Crystal & Symmetry & Functional & Mean atomic volume [Å3/atom] & experimental value \\
\hline
orthorhombic NbNF & Imma & r²SCAN & 13.8 & - \\
4H-strontium manganite & P6$_{3}$/mmc & r²SCAN & 11.6 & volume = 11.64 Å³/atom (diffraction) \\
orthorhombic Ge$_{2}$SiS$_{6}$ & Ibam & HSE06 & 24.4 & - \\
triclinic CsAsSeS$_{5}$ & P1 & r2SCAN+rVV10 & 29.6 & - \\
Y2I2Cl & C2/m & optB86b-vdW & 33.5 & - \\
monoclinic Si$_{16}$C$_{15}$N & Cm & HSEsol & 10.2 & - \\
hexagonal yttrium orthoaluminate & P6$_{3}$cm & r²SCAN & 11.7 & YAlO3 (P63/mmc): volume = 12.34 Å³/atom (diffraction) \\
Cu4Ga3OsTe8 & P-4 & r²SCAN & 26.9 & - \\
monoclinic Sc$_{4}$Zr$_{9}$S$_{24}$ & C2/m & r2SCAN+rVV10 & 22.7 & - \\
tetragonal Cd$_{2}$SnSe$_{4}$ & I-4 & r2SCAN+rVV10 & 28.2 & - \\
Rb2Rh4SiAs3 & P4mm & r²SCAN & 22.7 & - \\
CeTbSe3 & Fddd & r²SCAN & 31.3 & - \\
hexagonal Y$_{3}$GeN$_{2}$ & P6$_{3}$/mmc & r²SCAN & 17.6 & - \\
monoclinic Cs$_{11}$La$_{13}$N$_{2}$Se$_{3}$S$_{20}$ & Pm & r²SCAN & 31.8 & - \\
orthorhombic Ta$_{4}$V$_{3}$WSi$_{16}$ & P222 & r²SCAN & 13.7 & - \\
trigonal Cr$_{2}$(TeO$_{3}$)$_{3}$ & P-3c1 & r²SCAN & 16.0 & - \\
orthorhombic ScTi$_{5}$N$_{3}$ & Pmn2$_{1}$ & r²SCAN & 12.8 & - \\
tetragonal MgRu & P4/nmm & r²SCAN & 16.5 & - \\
monoclinic Cu$_{7}$GaAl$_{6}$O$_{14}$ & C2/m & r²SCAN & 10.0 & - \\
orthorhombic CdSn$_{2}$O$_{5}$ & Cmcm & HSE06 & 14.0 & - \\
Ca3In2P4 & C2/c & r²SCAN & 25.1 & - \\
tetragonal Cu$_{8}$Si & I4/mmm & r²SCAN & 11.5 & - \\
rhombohedral Cu$_{4}$TiS$_{4}$ & R3m & HSE06 & 18.6 & - \\
monoclinic Nb$_{7}$VN$_{12}$ & Pm & r²SCAN & 9.8 & - \\